Simulation summary

| Formula | Space group | System | experiment | Theory | Remark | Result |
|---|---|---|---|---|---|---|
| YPb3 | Pm-3m, no. 221 | - | band gap = 0 eV (L1_2, a metal, no gap) | LDA (VWN) | - | calculated band gap 0.0 eV |
| MgCdSn2O6 | R3 | V substituting for Sn (site 1 of 2), 1 in 8 | - | DFT-PBEsol | - | cell parameter a 5.365 Å; length of lattice vector c 14.39 Å; mean distance between the dopant and its 6 nearest neighbours 1.963 Å; change in average atomic volume -1.481 % |
| molybdenum mononitride (MoN) | P63/mmc, no. 194 | (10-10) slab, 7.4 Å film | - | PET-OMat-S (machine-learned potential) | - | γ_surf 1.7 J/m2 |
| ScZr3Si4 | Imm2, no. 44 | (100) slab, 9.5 Å film | - | DFT-PBE | - | density of states within about 0.2 eV of the Fermi energy 0.708 states/eV per atom |
| HfSSe | Cm, no. 8 | isolated sheet, 1 layer | - | PBE0@PBE | - | electron affinity (EA) 4.4 eV |
| geikielite (magnesium titanate) | R-3, no. 148 | - | formation enthalpy = -1573 kJ/mol (geikielite, rhombohedral, 298 K) | DFT-PBE | - | ΔHf -2.9 eV per atom |
| Ti3Cr2N5 | C2/m | - | - | WC | - | spin polarisation near the Fermi level -6.18 %; maximum spin magnetic moment on a single atom 1.955 μB |
| CoAgCu2 | P4/mmm, no. 123 | (110) slab, 7.6 Å film | - | DFT-PBE | - | net magnetization 0.4 μB per atom |
| Ni2TlS2 | - | (101)-oriented slab, about 7 Å thick, with Se for the outermost S | - | DFT-PBEsol | - | electron work function 4.4 eV |
| SnGeCr2Te6 | - | sheet | - | SCAN | doubtful | IP 4.7 eV |
| silica (SiO2) | P1, no. 1 | N on the O site (site 5 of 8), 6.25% N | - | DFT-PBEsol | - | cell parameter a 4.956 Å; lattice constant b 7.080 Å; length of lattice vector c 7.186 Å; mean distance between the dopant and its 2 nearest neighbours 1.688 Å; change in average atomic volume 0.830 % |
| β-gallium(II) sulfide | P63/mmc, no. 194 | isolated sheet, 1 layer | GaS (P63/mmc): ionisation energy = 6.5 eV (ultraviolet photoemission in ultrahigh vacuum) | DFT (r2SCAN) | - | IP 6.5 eV |
| SiGe | I-4m2 | neutral Ge vacancy (next to 4 Si), 30-atom cell | - | DFT-PBE | - | mean outward displacement of first-shell atoms from the defect site -0.203 Å; largest host-atom relaxation distance 0.245 Å |
| Pb6S5Se | C2/m, no. 12 | (100) slab, 18.9 Å film | - | DFT-PBEsol | - | calculated band gap 0.0 eV |
| rocksalt strontium oxide | Fm-3m, no. 225 | (001) slab, 13.0 Å film | SrO (Fm-3m): electron affinity = 1 eV | LAK | - | electron affinity (EA) 1.1 eV |
| GST124 (GeSb2Te4) | R-3m, no. 166 | - | - | DFT (r2SCAN) | - | density of states within about 0.4 eV of the Fermi energy 0.449 states/eV per atom |
| ZrTiSi2 | Pmn21, no. 31 | (100) slab, 7.4 Å film | - | DFT (r2SCAN) | doubtful: it includes the strain energy of another functional's geometry | γ_surf 1.9 J/m2 |
| β-tin nitride | - | - | - | PET-OMat-S (machine-learned potential) | - | volume 17 A^3/atom |
| BaCuB2O5 | C2, no. 5 | neutral O self-interstitial, 27-atom cell | - | optB88-vdW | - | net spin magnetization integrated over the cell 0.996 μB; maximum spin magnetic moment on a single atom 0.421 μB |
| Rb4B4Se9S3 | P1, no. 1 | - | - | MS2 | doubtful: it includes the strain energy of another functional's geometry | mixing energy relative to RbBSe3 and RbBS3 in the P21/c structure 0.731 meV per atom |
| IrPtSi2 | P21/m, no. 11 | (010) slab, 5.3 Å film | - | DFT-PBEsol | - | electron work function 4.9 eV |
| WMo3Se8 | P-6m2 | neutral Mo vacancy (site 1 of 2), 36-atom cell, from the pure elements | - | DFT (LDA) | doubtful: it includes the strain energy of another functional's geometry | ΔEf 5.3 eV |
| germanium carbide (GeC) | P-6m2, no. 187 | neutral C antisite on the Ge site, 36-atom cell | - | hybrid DFT (HSE06) | - | calculated widest DOS gap near the Fermi level EF 1.082 eV; calculated energy of the lowest unoccupied state relative to the highest occupied state 1.082 eV |
| iron palladium (FePd) | R-3m, no. 166 | (11-20) slab, 5.4 Å film | - | DFT-PBE | - | average nearest-neighbor distance 2.515 Å; slab thickness between the outermost nuclei 4.104 Å; min. internuclear distance 2.428 Å |